DFT results

Q: What does BLYP give for thortveitite-type Mn₂P₂O₇ (remark: in its own antiferromagnetic order)?
A: The magnetic moment per atom is 0.00 Bohr magnetons per atom.

Experiment gives CuS0.5O2.5 (alloy, C2/m) a saturation moment per atom of 0.0575 μB (along b, 1.5 K, neutron diffraction).
Task: estimate the AM05 result for Cu2O(SO4) (space group C2/m) (remark: in its own antiferromagnetic order).
Answer: magnetic moment per atom 0.00 Bohr magnetons per atom

Task: estimate the LDA result for Na₂Ti₂Sb₂O (space group #139).
Answer: magnetic moment per atom 0.00 Bohr magnetons per atom

Task: estimate the r2SCAN result for A15 V₃Ge.
Answer: magnetic moment per atom 0.12 Bohr magnetons per atom

When Co2FeGa (Fm-3m) is measured, the saturation moment per atom is 1.26 μB.
Q: What does HSEsol give for Co₂FeGa (space group #225)?
A: The magnetic moment per atom is 1.36 Bohr magnetons per atom.

Task: estimate the BLYP result for C14 YOs2 (space group P63/mmc).
Answer: magnetic moment per atom 0.00 Bohr magnetons per atom

Q: What does r2SCANh give for Mn₃Sn (space group #194) (remark: in its own antiferromagnetic order)?
A: The magnetic moment per atom is 0.00 Bohr magnetons per atom.

In experiments on Cs2CuCl4 (tetragonal layered, I4/mmm), the saturation moment per atom is 0.1557 μB (in the basal plane, 2 K, SQUID magnetization).
Q: What does LDA give for Cs₂CuCl₄ (space group #62) (remark: in its own antiferromagnetic order)?
A: The magnetic moment per atom is 0.00 Bohr magnetons per atom.

Task: estimate the r2SCAN result for Cd₂Re₂O₇ (space group #227) (remark: in its own antiferromagnetic order).
Answer: magnetic moment per atom 0.00 Bohr magnetons per atom

Q: What does r2SCAN+D4 give for Sc₅Pb₃ (space group #193)?
A: The magnetic moment per atom is 0.05 Bohr magnetons per atom.

Task: estimate the r2SCAN+rVV10 result for orthorhombic WTe₂.
Answer: magnetic moment per atom 0.00 Bohr magnetons per atom

Task: estimate the BEEF-vdW result for Rb₂CuCl₄ (space group #64).
Answer: magnetic moment per atom 0.14 Bohr magnetons per atom

As measured, LiFePO4 (Pnma) has a saturation moment per atom of 0.6286 μB (orthorhombic olivine, single crystal, in a saturating field, 5 K, pulsed-field magnetization).
Q: What does BEEF-vdW give for LiFePO4 (space group Pnma) (remark: in its own antiferromagnetic order)?
A: The magnetic moment per atom is 0.00 Bohr magnetons per atom.

Q: What does HSE06 give for Li₂EuGeS₄ (space group #121) (remark: in its own antiferromagnetic order)?
A: The magnetic moment per atom is 0.00 Bohr magnetons per atom.

Q: What does LDA give for WAl₄ (space group #8)?
A: The magnetic moment per atom is 0.00 Bohr magnetons per atom.

Task: estimate the RPBE result for spinel CdFe₂O₄ (remark: in its own antiferromagnetic order).
Answer: magnetic moment per atom 0.00 Bohr magnetons per atom